{"compound": "cubic calcium fluoride", "system": "-1.5% axial strain in the [111] direction", "method": "GGA-PBEsol", "remark": "without LO-TO splitting", "maximum zone-center phonon frequency (no LO-TO splitting) [1/cm]": 325, "observed": "unstrained CaF2 (fluorite, Fm-3m): highest zone-centre phonon = 320 cm⁻¹ (Raman spectroscopy)"}
{"compound": "CoNiCuAl2 intermetallic", "space_group": "P3m1, no. 156", "system": "strained +1.5% in shear between [0001] and [1-100]", "method": "PET-OMat-S (machine-learned potential)", "energy difference ΔE with respect to the unstrained lattice [meV per atom]": 0.413, "shear stress σs [GPa]": 0.664}
{"compound": "barium sulfate", "space_group": "I41/amd, no. 141", "method": "TPSS", "computed direct band gap [eV]": 5.992}
{"compound": "MoAlN2 (molybdenum aluminum nitride)", "space_group": "P3m1, no. 156", "method": "PET-MAD-S 1.6 (machine-learned potential)", "bulk modulus B [GPa]": 245}
{"compound": "NdNi4Ag intermetallic", "space_group": "F-43m, no. 216", "method": "PET-OMat-S (machine-learned potential)", "lowest zone-center optical phonon frequency (negative if imaginary) [1/cm]": 109.7}
{"compound": "In2GaAl2Sb5 (indium gallium aluminum antimonide)", "space_group": "R3m, no. 160", "method": "HISS", "computed band gap Eg [eV]": 0.92}
{"compound": "Lu2NiZnSi2 (lutetium nickel zinc silicide)", "space_group": "Pmm2, no. 25", "method": "PET-OMat-S (machine-learned potential)", "lowest zone-center optical phonon frequency (negative if imaginary) [1/cm]": 80.61}
{"compound": "CdZnS2", "space_group": "P-4m2", "system": "+1.6% uniaxial strain along [001], other dimensions held", "method": "AM05", "computed direct band gap [eV]": 1.334}
{"compound": "GaInSSe", "space_group": "P63mc, no. 186", "system": "strained +2.25% in shear between [1-100] and [0001]", "method": "MACE-MPA-0+D3(BJ) (machine-learned potential)", "energy difference ΔE with respect to the unstrained lattice [meV per atom]": 0.440, "shear stress σs [GPa]": 0.241}
{"compound": "W10CuAg", "space_group": "Immm", "method": "DFT-LDA", "average DOS within approximately ±0.4 eV of the Fermi level [states/eV per atom]": 0.866}
{"compound": "Sc2InAlN4 (scandium indium aluminum nitride)", "space_group": "Cmmm, no. 65", "method": "GGA-PBEsol", "average volume per atom [Å3/atom]": 10.9}
{"compound": "barium zirconate", "space_group": "I4/mcm, no. 140", "system": "under biaxial strain of +1.5% in the (001) plane", "method": "GGA-PBEsol", "average volume per atom [Å3/atom]": 14.9, "observed": "unstrained BaZrO3 (Pm-3m): volume = 14.73 Å³/atom (diffraction)"}
{"compound": "Cd3SnSeTe3", "space_group": "R3m", "system": "on the lattice of Cd3ZnSeTe3", "method": "PET-OMAD-S (machine-learned potential)", "remark": "without LO-TO splitting", "maximum zone-center phonon frequency (no LO-TO splitting) [1/cm]": 191}
{"compound": "Li4Cl3Br", "space_group": "Pm-3m", "system": "-1.2% biaxial strain in the (001) plane", "method": "WC", "average volume per atom [Å3/atom]": 17.1}
{"compound": "cubic sodium antimonide", "space_group": "Fm-3m, no. 225", "system": "+0.5% axial strain in the [001] direction", "method": "revM06", "computed direct band gap [eV]": 2.668, "energy difference ΔE with respect to the unstrained lattice [meV per atom]": -0.010, "uniaxial stress σ (positive in tension) [GPa]": 0.056, "observed": "unstrained Na3Sb (α, P63/mmc): band gap = 1.1 eV"}
{"compound": "Ag2Au intermetallic", "space_group": "Immm, no. 71", "method": "DFT-LDA", "average DOS within approximately ±0.2 eV of the Fermi level [states/eV per atom]": 0.273, "mean magnitude of the group velocity on the Fermi surface [10⁵ m/s]": 11.39}